DFT results

Formula; Symmetry; System; Method; Bulk elastic modulus [GPa]; lab value
GaInP2; P3m1; superlattice with 2/2 periodicity; DFT (PBEsol); 73; -
Co2YSi; Cmcm; -; SevenNet-0 (machine-learned potential); 146; -
MnLi2Cl4; Cmmm; -; DFT (PBEsol); 26; -
SrCaAg2As2; P-3m1; -; DFT (PBEsol); 59; -
GaAlTa6; Amm2; superlattice with 1/1 periodicity; PET-OMAD-S (machine-learned potential); 176; -
Co4AlNb; F-43m; superlattice with 1/1 periodicity; PET-OMat-S (machine-learned potential); 205; -
MnVNbZr; Pmma; superlattice with 2/2 periodicity; MACE-MPA-0 (machine-learned potential); 164; -
TiTaSi4; F222; superlattice with 1/1 periodicity; DFT (r2SCAN); 170; -
GaAlTiCd; Pmmm; superlattice with 3/3 periodicity; MACE-MPA-0 (machine-learned potential); 99; -
SnZrSe2S2; C2; superlattice with 1/1 periodicity; PET-OMat-S (machine-learned potential); 9; -
C15 V2Ta; -; -; vdW-DF2; 182; bulk modulus 194 GPa (resonant ultrasound spectroscopy)
Hg2CuBSe4; I-4; -; MACE-MPA-0+D3(BJ) (machine-learned potential); 65; -
PbLiNaGeBr3Cl3; R3; superlattice with 1/1 periodicity; PET-OMat-S (machine-learned potential); 9; -
PtRhIn4; P4/mmm; 1 + 1 superlattice; MACE-MPA-0 (machine-learned potential); 79; -
rock-salt YN; Fm-3m; -; DFT (PBEsol); 171; -
MoWAg2CuAl3; Pm; 2 + 2 superlattice; EAM (force field); 95; -